PBE run on B4NPSb2 in R3m, rhombohedral finished: formation energy = 0.40 eV/atom
PET-OMat-S (machine-learned potential) run on Cd2SSe in P-4m2, tetragonal, +1.5% biaxial strain parallel to (001) finished: energy relative to the unstrained cell = 1.700 meV/atom, mean in-plane stress, positive in tension = 0.643 GPa
PBE+D3(BJ) run on Ti2CS2 in I4/mmm, tetragonal finished: formation energy = -0.78 eV/atom
PBEsol run on Pb2HfTiO6 in R3m, rhombohedral finished: mean electron effective mass = 1.17 m_e
PBE+D3 run on zinc-blende GaP in F-43m, +2.4% biaxial strain in the (001) plane finished: computed band gap = 1.24 eV; vs experimental value: unstrained GaP (sphalerite, F-43m): band gap = 2.35 eV (298 K)
PBE run on Ca6MnN5 in P63/mcm, no spin finished: computed band gap = 0.00 eV
PBEsol run on WSeTe, atomically thin sheet (remark: without LO-TO splitting) finished: highest zone-center phonon frequency = 284 cm-1
MACE-MPA-0 (machine-learned potential) run on Na in P63/mmc finished: volume = 36.5 Å³/atom; vs experimental value: volume = 37.81 Å³/atom (5 K, diffraction)
r²SCAN run on B2NAs in P-4m2, tetragonal, -0.5% biaxial strain parallel to (110) finished: strain normal to the (110) plane = 0.266 %
LDA run on WP2 in Cmc21, +2.4% uniaxial strain along [100] finished: volume = 14.5 Å³/atom; vs experimental value: unstrained WP2 (Cmc21): volume = 14.64 Å³/atom (diffraction)
rSCAN run on Li6AsPO8 in P23 finished: mean electron effective mass = 0.67 m_e
MACE-MPA-0 (machine-learned potential) run on TiTaRu2 in P4/mmm, tetragonal (remark: without LO-TO splitting) finished: highest zone-center phonon frequency = 269 cm-1
r2SCAN+D3(BJ) run on CuBiSeCl2 in Cmcm, orthorhombic, +1.6% biaxial strain parallel to (001) finished: volume = 23.1 Å³/atom
r²SCAN run on BaSrHfZrO6 in F-43m, cubic finished: computed band gap = 4.02 eV
WC run on WGeSi in Amm2 (remark: doubtful: it includes the strain energy of another functional's geometry) finished: formation energy = -0.18 eV/atom
PET-OMAD-S (machine-learned potential) run on CdZnSSe in P3m1 finished: volume = 23.5 Å³/atom